[GGA-PBE] ordered Sn0.5Ge0.5O2 (space group No. 65): volume = 11 Å3/atom
[GGA-PBEsol] ordered Sn0.25Ge0.75 (space group No. 160): volume = 26 Å3/atom
[PBE+D3(BJ)] Bi2Sb2Se3Te3 (space group No. 12): volume = 30 Å3/atom
[PET-OMat-S (machine-learned potential)] rhombohedral perovskite lanthanum aluminate, biaxial ε∥ = +0.8%, (0001) plane: volume = 11 Å3/atom; vs expt.: unstrained LaAlO3 (R-3c): volume = 11.05 Å³/atom (diffraction)
[GGA-PBEsol] PtVSi (space group No. 194): volume = 13 Å3/atom
[DFT-LDA] SnGe2Si5 (space group P3m1), at 4 GPa: volume = 21 Å3/atom
[GGA-PBEsol] CaTiB4C4 (space group P4/m), -2% biaxial strain in the (001) plane: volume = 9 Å3/atom
[optB88-vdW] TiMoS4 (space group No. 187), P = 0.5 GPa: volume = 19 Å3/atom
[GGA-PBEsol] rhodochrosite (manganese carbonate) (space group No. 167): volume = 10 Å3/atom; vs expt.: volume = 10.32 Å³/atom (diffraction)
[GGA-PBE] Mg3Mn3In2 (space group C2): volume = 19 Å3/atom
[GGA-PBEsol] Fe3Co (space group No. 65): volume = 11 Å3/atom
[GGA-PBE] ordered Ge0.25Si0.75 (space group No. 31): volume = 21 Å3/atom